Within PBEsol, harmonic, yttrium orthovanadate (YVO4) (space group No. 141) (element: V) is found to have a minimum PBEsol ω_opt at Γ (< 0 if imaginary) of 89 cm⁻¹, a highest zone-centre vibrational frequency in PBEsol neglecting LO–TO splitting of 900 cm⁻¹, a minimum phonon wavenumber over wave vectors that double the unit cell (DFT-PBEsol, negative when imaginary) of 59 cm⁻¹, a PBEsol minimum phonon frequency ω_min (negative if imaginary, otherwise set to 0) of 0 cm⁻¹, an upper edge of the PBEsol phonon spectrum of 956 cm⁻¹ and an average phonon wavenumber in GGA-PBEsol of 384 cm⁻¹. In the lab, it shows a highest zone-centre phonon of 891.1 cm⁻¹ (Raman).
Within PBEsol, harmonic, LiPdH3 (space group No. 221) is found to have a minimum PBEsol ω_opt at Γ (< 0 if imaginary) of 153 cm⁻¹, a highest zone-centre vibrational frequency in PBEsol neglecting LO–TO splitting of 1645 cm⁻¹, a minimum phonon wavenumber over wave vectors that double the unit cell (DFT-PBEsol, negative when imaginary) of -82 cm⁻¹, a PBEsol minimum phonon frequency ω_min (negative if imaginary, otherwise set to 0) of -82 cm⁻¹, an upper edge of the PBEsol phonon spectrum of 1770 cm⁻¹ and an octahedral tilt mode frequency (PBEsol, negative if imaginary) of -82 cm⁻¹.
BaPr2Cu2 (space group No. 65) (element: Ba) was studied in PBEsol, harmonic, where its minimum PBEsol ω_opt at Γ (< 0 if imaginary) equals 35 cm⁻¹, its highest zone-centre vibrational frequency in PBEsol neglecting LO–TO splitting equals 171 cm⁻¹, its minimum phonon wavenumber over wave vectors that double the unit cell (DFT-PBEsol, negative when imaginary) equals 20 cm⁻¹, its PBEsol minimum phonon frequency ω_min (negative if imaginary, otherwise set to 0) equals 0 cm⁻¹, its upper edge of the PBEsol phonon spectrum equals 177 cm⁻¹ and its average phonon wavenumber in GGA-PBEsol equals 92 cm⁻¹.
β-Li2TiO3 (space group C2/c) was studied in PBEsol, harmonic, where its minimum PBEsol ω_opt at Γ (< 0 if imaginary) equals 71 cm⁻¹, its highest zone-centre vibrational frequency in PBEsol neglecting LO–TO splitting equals 714 cm⁻¹, its minimum phonon wavenumber over wave vectors that double the unit cell (DFT-PBEsol, negative when imaginary) equals 63 cm⁻¹, its PBEsol minimum phonon frequency ω_min (negative if imaginary, otherwise set to 0) equals 0 cm⁻¹, its upper edge of the PBEsol phonon spectrum equals 751 cm⁻¹ and its average phonon wavenumber in GGA-PBEsol equals 380 cm⁻¹.
Within PBEsol, harmonic, NaPtIr2O6 (space group No. 65) is found to have a minimum PBEsol ω_opt at Γ (< 0 if imaginary) of 97 cm⁻¹, a highest zone-centre vibrational frequency in PBEsol neglecting LO–TO splitting of 734 cm⁻¹, a minimum phonon wavenumber over wave vectors that double the unit cell (DFT-PBEsol, negative when imaginary) of 50 cm⁻¹, a PBEsol minimum phonon frequency ω_min (negative if imaginary, otherwise set to 0) of 0 cm⁻¹, an upper edge of the PBEsol phonon spectrum of 738 cm⁻¹ and an average phonon wavenumber in GGA-PBEsol of 376 cm⁻¹.
Li5Sr2Mg2O2F9 (space group P4mm) was studied in PBEsol, harmonic, where its minimum PBEsol ω_opt at Γ (< 0 if imaginary) equals 21 cm⁻¹, its highest zone-centre vibrational frequency in PBEsol neglecting LO–TO splitting equals 650 cm⁻¹, its minimum phonon wavenumber over wave vectors that double the unit cell (DFT-PBEsol, negative when imaginary) equals 10 cm⁻¹, its PBEsol minimum phonon frequency ω_min (negative if imaginary, otherwise set to 0) equals 0 cm⁻¹, its upper edge of the PBEsol phonon spectrum equals 728 cm⁻¹ and its average phonon wavenumber in GGA-PBEsol equals 296 cm⁻¹.
Rb2LiAlF6 (space group Fm-3m) (element: Li) was studied in PBEsol, harmonic, where its minimum PBEsol ω_opt at Γ (< 0 if imaginary) equals 110 cm⁻¹, its highest zone-centre vibrational frequency in PBEsol neglecting LO–TO splitting equals 532 cm⁻¹, its minimum phonon wavenumber over wave vectors that double the unit cell (DFT-PBEsol, negative when imaginary) equals 18 cm⁻¹, its PBEsol minimum phonon frequency ω_min (negative if imaginary, otherwise set to 0) equals -20 cm⁻¹ and its upper edge of the PBEsol phonon spectrum equals 604 cm⁻¹.
Within PBEsol, harmonic, Tb5YN4 (space group No. 164) (element: Y) is found to have a minimum PBEsol ω_opt at Γ (< 0 if imaginary) of 32 cm⁻¹, a highest zone-centre vibrational frequency in PBEsol neglecting LO–TO splitting of 506 cm⁻¹, a minimum phonon wavenumber over wave vectors that double the unit cell (DFT-PBEsol, negative when imaginary) of 11 cm⁻¹, a PBEsol minimum phonon frequency ω_min (negative if imaginary, otherwise set to 0) of 0 cm⁻¹, an upper edge of the PBEsol phonon spectrum of 515 cm⁻¹ and an average phonon wavenumber in GGA-PBEsol of 235 cm⁻¹.
MgAl2SiN4 (space group No. 31) was studied in PBEsol, harmonic, where its minimum PBEsol ω_opt at Γ (< 0 if imaginary) equals 217 cm⁻¹, its highest zone-centre vibrational frequency in PBEsol neglecting LO–TO splitting equals 868 cm⁻¹, its minimum phonon wavenumber over wave vectors that double the unit cell (DFT-PBEsol, negative when imaginary) equals 153 cm⁻¹, its PBEsol minimum phonon frequency ω_min (negative if imaginary, otherwise set to 0) equals 0 cm⁻¹, its upper edge of the PBEsol phonon spectrum equals 958 cm⁻¹ and its average phonon wavenumber in GGA-PBEsol equals 516 cm⁻¹.
Within PBEsol, harmonic, Sc2Cu2In (space group No. 127) is found to have a minimum PBEsol ω_opt at Γ (< 0 if imaginary) of 86 cm⁻¹, a highest zone-centre vibrational frequency in PBEsol neglecting LO–TO splitting of 247 cm⁻¹, a minimum phonon wavenumber over wave vectors that double the unit cell (DFT-PBEsol, negative when imaginary) of -46 cm⁻¹, a PBEsol minimum phonon frequency ω_min (negative if imaginary, otherwise set to 0) of -46 cm⁻¹ and an upper edge of the PBEsol phonon spectrum of 249 cm⁻¹.